When AlAsGe2Si2(10-10) surface [#156] is calculated with r2SCAN (remark: may be polar), the γ_surf is 1.27 J/m2.
When BF7S [#197] (element: S) is calculated with BSE on r2SCAN, the energy of the first S K-edge peak below the conduction band minimum (BSE) is 8.7 eV and the X-ray linear dichroism (XLD) at the sulfur K edge is 0.00 Mb.
When BiCuSeTe [#160] (temperature: 300, bands: hse06, doping: 20) is calculated with Boltzmann transport at a constant relaxation time (r2SCAN's bands fitted to HSE06's, with spin-orbit coupling), the Seebeck coefficient at 300 K and an electron concentration of 10²⁰ cm⁻³ in the constant relaxation time approximation is -38 μV/K, the electron conductivity effective mass m*_c (n = 10²⁰ cm⁻³, T = 300 K) is 0.25 m_0, the N_v*K* for electrons (n = 10²⁰ cm⁻³, T = 300 K) is 1.2, the (S²σ)_max for electron doping (CRTA, τ = 10 fs, T = 300 K) is 2.0 μW/(cm K²), the peak thermoelectric power factor (PF) for electrons along the most favorable axis at 300 K with a constant relaxation time of 10 fs is 2.9 μW/(cm K²) and the n-type power factor anisotropy at 300 K (best-axis peak over worst-axis value at the same doping) is 25.8.
When In2MgP4Si [#121] is calculated with r2SCAN+rVV10, the formation enthalpy is -0.43 eV atom⁻¹.
When C2La [#71] is calculated with r2SCAN, at 300 K with vibrations, the mean atomic volume at T = 300 K (r²SCAN, lattice vibrations included) is 16.58 Å³ per atom. When C2La (I4/mmm) is measured, the volume is 16.95 Å³/atom (diffraction).
We ran a learned potential, on a structure that the potential relaxed and DFT didn't on CaHfRe4 [P63mc] and found that its V_MLIP (MLIP-relaxed geometry, not DFT-relaxed) is 17.64 Å³ per atom, its MLIP formation energy (MLIP-relaxed structure, no DFT relaxation) is -0.023 eV atom⁻¹ and its MLIP energy above competing phases (MLIP-relaxed structure, no DFT relaxation) is 205 meV atom⁻¹.
We ran r2SCAN+rVV10 on MgCd7Te16 [P-1] and found that its r2SCAN-BTE κ_l ∥ a at 300 K is 0.76 W m⁻¹ K⁻¹, its κ_ph(300 K) parallel to b from the Peierls–Boltzmann equation at the r²SCAN level is 0.74 W m⁻¹ K⁻¹, its lattice contribution to the c-axis thermal conductivity at 300 K from Boltzmann transport theory at the r2SCAN level is 0.75 W m⁻¹ K⁻¹, its κ-weighted median phonon MFP (r2SCAN, BTE, 300 K) is 34.8 nm, its κ_L (avg., isotopically pure, 300 K, r2SCAN-BTE) is 0.75 W m⁻¹ K⁻¹ and its four-phonon (4ph) share of scattering among the phonons responsible for heat transport at 300 K from the Peierls–Boltzmann equation in r2SCAN is 9.9 %.
We ran LDA on BiIr2Y5 [#140] (compare: mixture) and found that its V_LDA is 24.34 Å³ per atom and its formation energy in the local density approximation is -0.790 eV atom⁻¹.
When As2BrPrSr2 [#164] (temperature: 300) is calculated with Boltzmann equation in PET-OMat, on a structure that the potential relaxed and DFT didn't, the MLIP-BTE fraction of phonon thermal conductivity arising from intermode tunneling at 300 K is 7.46 %, the 4ph share of the total scattering rate of heat-carrying phonons at 300 K (phonon BTE with an ML potential) is 24.1 %, the phonon mean free path at 50% cumulative lattice thermal conductivity at 300 K (BTE, machine-learning potential) is 8.7 nm, the MLIP lattice thermal conductivity in the a direction at 300 K from the phonon BTE is 1.74 W m⁻¹ K⁻¹, the lattice thermal conductivity κ_b at 300 K from BTE calculations with an ML potential is 1.74 W m⁻¹ K⁻¹ and the lattice thermal conductivity κ_L in the c direction at 300 K from the phonon BTE with a machine learning interatomic potential is 0.55 W m⁻¹ K⁻¹.
We ran HSE06 on Li6PdSc2O7 [P-1] and found that its calculated minimum direct energy gap is 4.20 eV and its calculated E_gap with SO coupling is 4.04 eV.
We ran r2SCAN on Te8S [C2] and found that its theoretical density is 5.48 g cm⁻³, its decomposition energy ΔE_d (compound minus competing phases) is 23 meV atom⁻¹ and its E_coh is 2.32 eV atom⁻¹.
When Cu2Te2V [#166] is calculated with r2SCAN+rVV10, the shear modulus is 34 GPa and the Young's modulus is 89 GPa.